First-principles data

Experiment gives P4N4Cl8 (Pnma) a volume of 22.48 Å³/atom (120 K, diffraction). Within r2SCAN+D4, P₄N₄Cl₈ in #121 is found to have a cell volume per atom of 25.5 A^3/atom. In experiments on PdAs2 (Pa-3), the volume is 17.87 Å³/atom (diffraction). palladium diarsenide in #15 was studied in r2SCAN+rVV10, where its cell volume per atom equals 19.6 A^3/atom. RhCd in #221 was studied in r2SCAN, where its cell volume per atom equals 16.3 A^3/atom. Rb₂ZrAs₂ in #122 was studied in r2SCAN+rVV10, where its cell volume per atom equals 34.1 A^3/atom.